Volume: calculated and measured

### Gd3Sb5O12 (I-43m)
| source | value | notes |
|---|---|---|
| lab | 16.80 Å³/atom | diffraction |
| lab | 15.99 Å³/atom | diffraction |
| r2SCAN | 16.13 Å³/atom | calculated |

### Ni10ZnP3 (P-3m1)
| source | value | notes |
|---|---|---|
| lab | 11.34 Å³/atom | diffraction |
| r2SCAN | 10.97 Å³/atom | calculated |

### C12H12N6O8 (P21/c)
| source | value | notes |
|---|---|---|
| lab | 9.86 Å³/atom | 293 K, diffraction |
| r²SCAN+rVV10 | 9.21 Å³/atom | calculated |

### Ni2FeS4 (Fd-3m)
| source | value | notes |
|---|---|---|
| lab | 15.14 Å³/atom | diffraction |
| r2SCAN | 15.99 Å³/atom | calculated |

### C5H9BCl3CuNO3 (Cc)
| source | value | notes |
|---|---|---|
| lab | 11.38 Å³/atom | 100 K, diffraction |
| r²SCAN+rVV10 | 10.99 Å³/atom | calculated |

### CaPd3Ti4O12 (Im-3)
| source | value | notes |
|---|---|---|
| lab | 10.54 Å³/atom | 300 K, diffraction |
| HSE06 | 10.41 Å³/atom | calculated |
| r2SCAN | 10.52 Å³/atom | calculated |

### SmTl3 (Pm-3m)
| source | value | notes |
|---|---|---|
| lab | 26.16 Å³/atom | diffraction |
| SevenNet-l3i5 (machine-learned potential) | 27.9 Å³/atom | calculated |
| r2SCAN | 27.04 Å³/atom | calculated |
| PBEsol | 26.84 Å³/atom | calculated |
| PBE | 27.88 Å³/atom | calculated |

### TbPd2Sn (Fm-3m)
| source | value | notes |
|---|---|---|
| lab | 19.10 Å³/atom | diffraction |
| PBEsol | 18.77 Å³/atom | calculated |
| r2SCAN | 19.27 Å³/atom | calculated |
| PET-OMat-S (machine-learned potential) | 19.72 Å³/atom | calculated |

### C16H4F10N4 (P-1)
| source | value | notes |
|---|---|---|
| lab | 10.82 Å³/atom | 100 K, diffraction |
| MACE-MPA-0+D3(BJ) (machine-learned potential) | 10.69 Å³/atom | calculated |
| rVV10 | 10.56 Å³/atom | calculated |
| r²SCAN+D3(BJ) | 10.57 Å³/atom | calculated |
| r²SCAN+rVV10 | 10.3 Å³/atom | calculated |

### Ir7Sn4B3 (P63/m)
| source | value | notes |
|---|---|---|
| lab | 14.96 Å³/atom | diffraction |
| r2SCAN | 15.13 Å³/atom | calculated |

### CsTa3O6(SeO3)2 (P-3m1)
| source | value | notes |
|---|---|---|
| lab | 15.47 Å³/atom | 293 K, diffraction |
| r2SCAN | 15.8 Å³/atom | calculated |
| PBE | 16.55 Å³/atom | calculated |
| HSE06 | 16.06 Å³/atom | calculated |
| PBE0 | 16.04 Å³/atom | calculated |
| PBEsol | 15.78 Å³/atom | calculated |

### rock-salt NdSb
| source | value | notes |
|---|---|---|
| lab | 31.54 Å³/atom | diffraction |
| lab | 31.70 Å³/atom | diffraction |
| r²SCAN+rVV10 | 32.3 Å³/atom | calculated |
| r2SCAN | 32.78 Å³/atom | calculated |